First-principles data

Formula & Space group & Case & measured & Functional & Remark & Result \\
\hline
NbAs (niobium arsenide) & I4$_{1}$md & cell parameters taken from NbP & - & SevenNet-0 (machine-learned potential) & - & Hill-averaged shear modulus G$_{H}$ 51.93 GPa; polycrystalline Young's modulus (Hill) 144.5 GPa; elastic stiffness coefficient c$_{11}$ 344.6 GPa; elastic stiffness coefficient c$_{12}$ 228.7 GPa; elastic stiffness coefficient c$_{13}$ 186.5 GPa; elastic stiffness coefficient c$_{33}$ 215.8 GPa \\
HfSn$_{3}$S$_{8}$ & C2/m & - & - & TPSS & - & hole eff. mass (directional harmonic avg.) 0.754 m0 \\
NiAuCuAl & F$\bar{4}$3m & - & - & PET-OMat-S (machine-learned potential) & - & minimum optical phonon frequency ω$_{min}$ at the Γ point (imaginary modes negative) 127.5 1/cm \\
YNbO4 & P21 & - & YNbO4 (C2/c): band gap 4.1 eV & HSE06 & - & calculated energy band gap 4.1 eV \\
Si$_{5}$C$_{4}$Ge & I$\bar{4}$ & (001)-plane biaxial strain: -1% & - & rev-vdW-DF2 & - & calculated energy band gap 0.8 eV \\
Mg$_{3}$SeTe$_{2}$ & Imm2 & (010)-plane biaxial strain: +0.75% & - & PBEsol & - & volume 31 Å³ per atom \\
BaCaTi$_{2}$O$_{6}$ & P4/mmm & (001)-plane biaxial strain: +1.5% & - & PET-MAD-S 1.6 (machine-learned potential) & - & strain energy per atom 6.023 meV/atom; mean in-plane stress (negative in compression) 5.162 GPa \\
Li$_{2}$RhGa & F$\bar{4}$3m & - & volume 13.72 Å³/atom (diffraction) & r2SCAN+rVV10 & - & volume 13 Å³ per atom \\
FeMn$_{3}$Zn$_{4}$ & P4/mmm & (001)-plane biaxial strain: +2% & - & PBE & - & net magnetic moment μ 1.3 Bohr magnetons per atom \\
cubic zirconium nitride & - & (110)-plane biaxial strain: +3% & - & vdW-DF & - & average DOS within approximately ±0.2 eV of the Fermi level 0.358 states/eV per atom; Fermi-surface average of v$_{F}$ 9.363 10⁵ m/s; strain energy per atom 29.70 meV/atom; mean in-plane stress (negative in compression) 12.09 GPa \\
Ga$_{3}$AlAsSb$_{3}$ & P3m1 & - & - & LDA & doubtful: it includes the strain energy of another functional's geometry & ΔH$_{f}$ -0.1 eV per atom \\
RuCo3Si8 & Cmmm & - & - & PBE & - & average DOS within approximately ±0.4 eV of the Fermi level 0.428 states/eV per atom \\
GeSi$_{9}$C$_{2}$ & P3m1 & (0001)-plane biaxial strain: +1.5% & - & PBE & - & volume 18 Å³ per atom \\
rhombohedral lanthanum ferrite & - & - & LaFeO3 (orthorhombic perovskite, Pnma): ordered moment 3.9 μB (for Fe) & r2SCAN & - & largest single-site spin moment (m$_{max}$) 3.990 μB \\
Mo$_{2}$SSe$_{3}$ & P3m1 & (0001)-plane biaxial strain: +1.5% & - & GW (G₀W₀@PBE) & - & calculated direct band gap 1.503 eV \\
In$_{3}$B$_{5}$N$_{8}$ & P3m1 & - & - & PBE+D3(BJ) & - & volume 11 Å³ per atom \\
Mo4Se7Te & Pm & +4.5% biaxial strain in the (001) plane & - & r2SCAN+rVV10 & - & hole eff. mass (directional harmonic avg.) 0.698 m0 \\
PbZnSe$_{2}$ & R$\bar{3}$m & (0001)-plane biaxial strain: -3.6% & - & revPBE+D3(BJ) & doubtful & average DOS within approximately ±0.2 eV of the Fermi level 0.072 states/eV per atom \\
TaSiAs & P4/nmm & - & - & PBE & - & minimum optical phonon frequency ω$_{min}$ at the Γ point (imaginary modes negative) 90.73 1/cm \\
Ga$_{2}$AlNP$_{2}$ & Imm2 & - & - & SevenNet-0 (machine-learned potential) & without LO-TO splitting & top zone-centre optical mode 433 1/cm \\
MgGa$_{3}$ & Pm$\bar{3}$m & - & - & r2SCAN & - & average DOS within approximately ±0.2 eV of the Fermi level 0.324 states/eV per atom; Fermi-surface average of v$_{F}$ 13.54 10⁵ m/s \\
NiCu & I4$_{1}$/amd & - & - & PBE & - & ρ$_{0}$ × λ (∥ c) 12.70 10⁻¹⁶ Ω m² \\
ZrNi & P$\bar{6}$m2 & 7.5 GPa & - & MS2 & - & average DOS within approximately ±0.2 eV of the Fermi level 0.571 states/eV per atom \\
CoPtPd2Ni4 & P4mm & - & - & EAM (force field) & without LO-TO splitting & top zone-centre optical mode 282 1/cm \\
AgBP$_{2}$S$_{6}$ & - & nanosheet & - & PBEsol & - & VBM depth below vacuum 5.8 eV \\
Bi3Te2Se & P3m1 & -1.5% uniaxial strain along [1-100] & - & PBE+D3(BJ) & - & average strain perpendicular to the loading direction 0.520 % \\
SnCdSe$_{2}$ & P4/mmm & uniaxial ε_[001] = +2.4%, ε$_{⊥}$ = 0 & - & r2SCAN & doubtful & Fermi-surface average of v$_{F}$ 6.950 10⁵ m/s \\
GaB$_{5}$As$_{6}$ & Pmm2 & uniaxial [001] strain of -3% & - & MACE-MPA-0 (machine-learned potential) & - & strain energy per atom 5.000 meV/atom; σ$_{uniaxial}$ (tensile > 0) -3.436 GPa \\
PdNiTl & Pnma & - & - & PBE & - & volume 16 Å³ per atom \\
W2Mo2GeSi7 & P4mm & -1.2% biaxial strain in the (001) plane & - & r2SCAN & - & average DOS within approximately ±0.4 eV of the Fermi level 0.103 states/eV per atom; strain energy per atom 6.419 meV/atom; mean in-plane stress (negative in compression) -6.298 GPa \\
Hf$_{3}$SnO$_{8}$ & Amm2 & - & - & PET-OMat-S (machine-learned potential) & - & volume 11 Å³ per atom \\
zinc-blende aluminum arsenide & F$\bar{4}$3m & - & smallest direct gap 3.02 eV (at room temperature) & HSE06@PBE & - & calculated direct band gap 2.553 eV \\